Computed values

Compound & Symmetry & Case & measured & Theory & Remark & Result \\
\hline
KMnCl3 & I4/mcm & neutral Mn-site vacancy (V_Mn), 30-atom simulation cell & - & OFR2 & - & total spin magnetic moment of the cell 3 μ_B; maximum site-projected spin moment 4.344 μ_B \\
SnTeS4 & Pmn2_1 & 2D slab, 1 monolayer & - & DFT (LDA) & - & hole conductivity effective mass (directional harmonic mean) 0.495 mₑ \\
Nb2PdAl3(10-10) slab & P6_3/mmc & 13.5 Å thick & - & DFT (r2SCAN) & - & nearest-neighbor distance averaged over all atoms 2.605 angstrom; slab thickness between the outermost nuclei 12.28 angstrom; minimum atomic pair distance r_min 2.428 angstrom \\
rhombohedral LaGaO3 & R-3c & La-site W (W_La), substituted fraction x = 1/6 & undoped LaGaO3 (orthorhombic perovskite, Pnma): band gap = 4.4 eV & DFT (r2SCAN) & - & theoretical largest energy gap near the Fermi level 2.070 eV; theoretical energy separation between the highest filled and lowest empty states 1.262 eV \\
D022 VAl3 & - & - & - & PBEsol+DMFT & - & largest screened d-shell local moment in the paramagnetic phase 0.164 μ_B; largest unscreened (instantaneous) d-shell local moment 1.846 μ_B \\
ScNi5 & Cmmm & - & - & TASK & - & magnetic moment per atom 0.28 μB/atom \\
ScCrS3 & R-3 & - & - & PBEsol+SOC & - & maximum site-projected spin moment 2.829 μ_B; highest atom-resolved orbital moment mL in absolute value 0.023 μ_B \\
TaNb2Fe8Al & P3m1 & neutral Nb vacancy (next to 3 Al, 12 Fe and 1 Ta), 36-atom cell & - & DFT (r2SCAN) & - & average displacement of first-nearest-neighbor atoms away from the defect site -0.019 angstrom; largest displacement of a host atom 0.150 angstrom \\
SrI4 & P-1 & neutral I-site vacancy (V_I) (next to 2 I and 1 Sr), 30-atom simulation cell & - & optB88-vdW & doubtful: the moment doesn't fit the electron count, so bands are partly filled on this k-mesh & total spin magnetic moment of the cell 0.765 μ_B; maximum site-projected spin moment 0.197 μ_B \\
BiSbS3 & C2/m & sheet, 1 layer & - & vdW-DF2 & - & cleavage energy 0.22 J/m² \\
Zn6S3SeTe2 & P1 & - & - & DFT (r2SCAN) & - & unit cell dimension a 4.025 angstrom; unit-cell parameter b 6.955 angstrom; length of lattice vector c 10.61 angstrom \\
PdAg4Sn & - & (100)-oriented slab, slab thickness of about 9 Å, indexed in the ordered cell, Ag atoms nearest the surface replaced with Ni & - & hybrid DFT (HSE06) & - & E_vac − EF 4.73 eV \\
delafossite AgInO2 & R-3m & As substituting for In, 1 in 7 & undoped AgInO2 (3-layer polytype, R-3m): band gap = 2.05 eV (powder, diffuse reflectance) & hybrid DFT (HSE06) & - & theoretical largest energy gap near the Fermi level 1.754 eV; theoretical energy separation between the highest filled and lowest empty states 1.754 eV \\
LaAlTe2 & Pm & Bi substituting for Te (next to 1 Al), 1 in 12 & - & DFT (r2SCAN) & - & theoretical largest energy gap near the Fermi level 0.448 eV; theoretical energy separation between the highest filled and lowest empty states 0.000 eV \\
β-cristobalite-type GeO2 & I-42d & - & GeO2 (rutile, P42/mnm): band gap = 4.68 eV (10 K, optical absorption) & DFT (LDA) & - & theoretical direct band gap 3.986 eV \\
Mg2SiO4 & P-3m1 & Pb substituting for Si, 1 in 4 & undoped Mg2SiO4 (forsterite, olivine, Pnma): band gap = 8.8 eV (approximate) & vdW-DF2 & doubtful & theoretical largest energy gap near the Fermi level 2.473 eV \\
Sc5Pt4Sn & P4/mmm & - & - & DFT (r2SCAN) & - & unit cell dimension a 3.263 angstrom; length of lattice vector c 17.64 angstrom; density 9.933 g/cc; nearest-neighbor distance averaged over all atoms 2.871 angstrom; minimum atomic pair distance r_min 2.834 angstrom \\
Hf2PtNiSi2 & R3m & - & - & r2SCAN+rVV10 & - & CBM effective mass 1.16 mₑ \\
LaPtPdIn & P-6m2 & (11-20) surface, 11.5 Å film & - & SCAN+rVV10 & doubtful & DOS within ~0.2 eV of EF 0.471 states/eV per atom \\
TlMnVBr6 & P312 & neutral native vanadium interstitial, 27-atom simulation cell & - & DFT (r2SCAN) & - & largest displacement of a host atom 1.483 angstrom \\
Ta2PdSe6 & C2/m & Se-site Bi (Bi_Se) (site 2 of 3), substituted fraction x = 1/18 & - & rev-vdW-DF2 & doubtful: it includes the strain energy of another functional's geometry & substitution energy E_sub 1.98 eV \\
Au5Ag6Sn(001) slab & Immm & 18.4 Å thick & - & HSE12s & doubtful & DOS within ~0.2 eV of EF 0.265 states/eV per atom \\
LaZnAs2 & P4/nmm & - & - & DFT (r2SCAN) & - & enthalpy of formation -0.92 eV/atom \\
Sc4PtIn3 & P4/mmm & neutral In-on-Pt antisite (In_Pt), 32-atom simulation cell & - & DFT (PBEsol) & - & DOS within ~0.4 eV of EF 0.843 states/eV per atom \\